Calculated properties

DFT (PBE) predicts that MnSnO3 (space group R3c) (remark: not the ground state) has a largest on-site spin moment of 4.324 μ_B.

PET-OMat-S (machine-learned potential) gives TiC (space group P6₃/mmc) a volume of 12.2 Å³ per atom. As measured, TiC (Fm-3m) has a volume of 10.13 Å³/atom (diffraction).